MgAl2O4 (magnesium aluminum oxide) [I41/amd], W at the Mg position, 1 in 4; r2SCAN; length of lattice vector a 5.728 Å; lattice parameter c 8.297 Å; ⟨dNN⟩ (dopant site, 4-fold coordination) 2.082 Å; volumetric strain based on volume per atom 3.281 %
AuCu4In [F-43m], Pb at the In position, 1 in 4; r2SCAN; length of lattice vector a 6.992 Å; ⟨dNN⟩ (dopant site, 16-fold coordination) 2.972 Å; volumetric strain based on volume per atom 1.341 %
Rb2AgAsS4 [P-1]; r2SCAN; length of lattice vector a 6.790 Å; b lattice parameter 7.038 Å; lattice parameter c 11.09 Å
Au3Ag7 [P-1], Pt at the Au position (next to 10 Ag and 2 Au), 1 in 9; r2SCAN; length of lattice vector a 4.120 Å; b lattice parameter 5.780 Å; lattice parameter c 7.648 Å; ⟨dNN⟩ (dopant site, 12-fold coordination) 2.880 Å; volumetric strain based on volume per atom -0.589 %
In3Ga5Se4S4 [P3m1], I at the Se position (site 4 of 4), 1 in 12; r2SCAN+D3(BJ); length of lattice vector a 3.785 Å; lattice parameter c 32.37 Å; ⟨dNN⟩ (dopant site, 3-fold coordination) 2.782 Å; volumetric strain based on volume per atom 1.366 %
AlGeTe3, sheet; r2SCAN; length of lattice vector a 4.026 Å; b lattice parameter 6.964 Å; thickness between the outermost atoms 8.075 Å
Ir3PtAl4 [P4/mmm]; r2SCAN; length of lattice vector a 2.921 Å; lattice parameter c 12.86 Å
Sr2In3 [C2/m], Pb at the In position (site 1 of 3), 1 in 18; PBEsol; length of lattice vector a 11.06 Å; b lattice parameter 11.07 Å; lattice parameter c 5.149 Å; ⟨dNN⟩ (dopant site, 4-fold coordination) 3.224 Å; volumetric strain based on volume per atom 0.550 %
TlCuHfSe3 [Cmcm], Zn substituting for Cu, 1 in 6; r2SCAN; length of lattice vector a 3.842 Å; b lattice parameter 14.76 Å; lattice parameter c 10.19 Å; ⟨dNN⟩ (dopant site, 4-fold coordination) 2.424 Å; volumetric strain based on volume per atom 0.733 %
ZnWN2 [P63mc], vanadium at the W position, 1 in 8; r2SCAN; length of lattice vector a 2.921 Å; lattice parameter c 11.41 Å; ⟨dNN⟩ (dopant site, 6-fold coordination) 2.084 Å; volumetric strain based on volume per atom -0.800 %
La3In5 [Cmcm], Sn at the In position (site 3 of 3), 1 in 20; r2SCAN; length of lattice vector a 10.49 Å; b lattice parameter 8.484 Å; lattice parameter c 10.63 Å; ⟨dNN⟩ (dopant site, 10-fold coordination) 3.371 Å; volumetric strain based on volume per atom -0.088 %
L12 trinickel aluminide; r2SCAN; length of lattice vector a 3.526 Å; density 7.691 g/cm3; average nearest-neighbor distance 2.493 Å; average distance from Ni to its 12 nearest neighbors 2.493 Å [experiment: a = 3.57 Å (L1_2 (γ'), 298 K, stoichiometric), density = 7.5 g/cm³]
V5Ru6Si [Cmmm]; r2SCAN; length of lattice vector a 4.177 Å; b lattice parameter 12.73 Å; lattice parameter c 5.926 Å
La4PoTe3 [Pm-3m], Bi at the Po position, 1 in 4; r2SCAN; length of lattice vector a 6.536 Å; ⟨dNN⟩ (dopant site, 6-fold coordination) 3.227 Å; volumetric strain based on volume per atom 0.119 %
chalcopyrite-type CuPN2, Ru at the Cu position, 10% Ru; r2SCAN; length of lattice vector a 4.483 Å; lattice parameter c 7.680 Å; ⟨dNN⟩ (dopant site, 4-fold coordination) 2.143 Å; volumetric strain based on volume per atom 0.850 %
BaAu2Ga2 [I4/mmm], Pd substituting for Au, 1 in 10; r2SCAN; length of lattice vector a 4.560 Å; lattice parameter c 11.10 Å; ⟨dNN⟩ (dopant site, 5-fold coordination) 2.596 Å; volumetric strain based on volume per atom -0.537 %
CoPt3 [Pm-3m], Zr at the Pt position, 1 in 24; PBEsol; length of lattice vector a 3.842 Å; ⟨dNN⟩ (dopant site, 12-fold coordination) 2.731 Å; volumetric strain based on volume per atom 0.940 %
MgAs2O6 [P-31m]; r2SCAN; length of lattice vector a 4.774 Å; lattice parameter c 4.532 Å
wolframite-type InVO4 [P2/c], Al substituting for V, 1 in 4; r2SCAN; length of lattice vector a 4.725 Å; b lattice parameter 5.638 Å; lattice parameter c 4.980 Å; ⟨dNN⟩ (dopant site, 6-fold coordination) 1.889 Å; volumetric strain based on volume per atom 0.639 %
A15 Nb3Ir, Cd at the Nb position, 1 in 24; r2SCAN; length of lattice vector a 5.151 Å; ⟨dNN⟩ (dopant site, 14-fold coordination) 3.009 Å; volumetric strain based on volume per atom 0.065 %
Cs2PdS2 [Cmc21]; r2SCAN; length of lattice vector a 3.716 Å; b lattice parameter 12.71 Å; lattice parameter c 12.83 Å; density 4.782 g/cm3; average nearest-neighbor distance 2.834 Å; shortest interatomic distance d_min 2.400 Å
Mg3Pd2Ag3 [P-62m], Cd at the Mg position, 1 in 9; r2SCAN; length of lattice vector a 7.296 Å; lattice parameter c 2.990 Å; ⟨dNN⟩ (dopant site, 12-fold coordination) 2.909 Å; volumetric strain based on volume per atom 0.509 %
La6In2CO [Fm-3m], B at the C position, 1 in 4; r2SCAN; length of lattice vector a 10.38 Å; ⟨dNN⟩ (dopant site, 6-fold coordination) 2.627 Å; volumetric strain based on volume per atom 1.126 %
Mg3Zn4S2Se5 [R3m]; HSE06; length of lattice vector a 4.043 Å; lattice parameter c 69.69 Å
Sc6SbAs3S2 [P-1]; r2SCAN; length of lattice vector a 3.860 Å; b lattice parameter 7.759 Å; lattice parameter c 8.625 Å
delafossite ScCuO2 [R-3m], Rh substituting for Sc, 1 in 7; HSE06; length of lattice vector a 3.194 Å; lattice parameter c 17.10 Å; ⟨dNN⟩ (dopant site, 6-fold coordination) 2.070 Å; volumetric strain based on volume per atom -1.499 %
GaPSe4 [P-42c]; r2SCAN+D3(BJ); length of lattice vector a 6.101 Å; lattice parameter c 8.892 Å
Ca2YCu4Ge4 [C2/m], La at the Ca position, 1 in 6; r2SCAN; length of lattice vector a 7.913 Å; b lattice parameter 13.98 Å; lattice parameter c 4.254 Å; ⟨dNN⟩ (dopant site, 12-fold coordination) 3.089 Å; volumetric strain based on volume per atom 1.447 %
Mg3BN3 (magnesium boronitride) [P63/mmc], Ge at the Mg position (4-fold site), 1 in 24; HSE06; length of lattice vector a 3.576 Å; lattice parameter c 15.79 Å; ⟨dNN⟩ (dopant site, 4-fold coordination) 2.224 Å; volumetric strain based on volume per atom 1.000 %
NdTiGe [P4/nmm]; PBEsol; length of lattice vector a 4.058 Å; lattice parameter c 7.801 Å; density 6.846 g/cm3; average nearest-neighbor distance 2.793 Å; shortest interatomic distance d_min 2.678 Å [experiment: a = 4.11, c = 7.836 Å (diffraction)]
SrAl2Te4 [P4/nbm]; HSE06; length of lattice vector a 8.349 Å; lattice parameter c 6.715 Å; density 4.626 g/cm3; average nearest-neighbor distance 2.754 Å; shortest interatomic distance d_min 2.625 Å
Y4IrTe3 [Cmmm]; r2SCAN; length of lattice vector a 8.851 Å; b lattice parameter 12.30 Å; lattice parameter c 4.215 Å